DFT results

With HSE06@PBE, we obtain for gallium aluminum antimonide (GaAl4Sb5) (#44) ((010)-plane biaxial strain: -1.5%) a calculated band gap of 1.5 eV. Experiment gives Al0.8Ga0.2Sb (alloy, F-43m) a band gap of 1.49 eV (300 K, cast ingot, p-type 8.6e17 to 2.8e18 cm-3, optical).
Calculations on a 2D sheet of Re2S3Se with DFT-r2SCAN (remark: doubtful) yield a work function of 4.4 eV.
With PET-OMat-S (machine-learned potential), we obtain for Sn4Ge2Se3Te3 (#156) (strained +2.25% in shear between [0001] and [11-20]) an energy relative to the unstrained cell of 1.006 meV/atom and a shear stress of 0.482 GPa.
With PET-OMat-S (machine-learned potential), we obtain for GeSiN2O (P21) (+2.25% biaxial strain in the (100) plane, other dimensions held) an energy relative to the unstrained cell of 10.95 meV/atom and a mean in-plane stress, positive in tension of 5.870 GPa.
With MACE-MPA-0 (machine-learned potential), we obtain for TiNb2CN2 (#107) an elastic constant C44 of 107.2 GPa, a Poisson's ratio (Hill average) of 0.289, a longitudinal speed of sound in a polycrystal of 8.187 km/s, a transverse speed of sound in a polycrystal of 4.459 km/s and an elastic Debye temperature of 673.1 K.
Calculations on gold tin antimonide (AuSn2Sb2) (#21) (uniaxially strained by -1.5% along [100]) with DFT-r2SCAN yield a longest distance from Sb to its first shell of neighbours of 3.101 Å.
Calculations on pyrochlore La2Ti2O7 (#227) (uniaxially strained by +1.5% along [110]) with DFT (LDA) yield a volume of 13 Å³/atom. Experimentally, unstrained La2Ti2O7 (P21) has a volume of 12.65 Å³/atom (diffraction).
Calculations on CuInP2Se6 (#163) ((0001)-plane biaxial strain: +1.5%) with SevenNet-0+D3(BJ) (machine-learned potential) yield a volume of 23 Å³/atom.
With DFT-r2SCAN, we obtain for magnesium aluminum hafnium oxide (MgAl2HfO6) (#155) a volume of 9 Å³/atom.
Calculations on SnSi3C2Ge2 (#25) ((100) in-plane biaxial strain of +2.4%, no out-of-plane cell relaxation) with PBE+D3 yield a density of states within about 0.2 eV of the Fermi level of 0.238 states/eV per atom.
Calculations on MgY4P4O (P-43m) with MACE-MPA-0 (machine-learned potential) yield an energy of formation of -1.4 eV/atom.
Calculations on Y2O2Se (#139) (pressure: 6 GPa) with DFT-r2SCAN yield a calculated band gap of 2.8 eV.
With GFN1-xTB (tight binding), we obtain for cobalt nickel silicide (CoNi3Si8) (#12) ((100)-plane biaxial strain: -2%) an energy relative to the unstrained cell of 5.155 meV/atom and a mean in-plane stress, positive in tension of -2.645 GPa.
Calculations on lithium silver chloride (Li2AgCl3) (#71) ((100)-plane biaxial strain: +1.6%) with DFT-PBEsol yield a longest distance from Li to its first shell of neighbours of 2.665 Å and a strain normal to the (100) plane of -1.518 %.
Calculations on Ga6P3As2Sb (#156) with PET-OMAD-S (machine-learned potential) (remark: without LO-TO splitting) yield a top optical phonon of 356 cm-1.
With DFT-PBE, we obtain for Co (Im-3m) a net moment of 1.8 μB/atom. Measurements on Co (Im-3m) find a saturation moment per atom of 1.41 μB (bcc).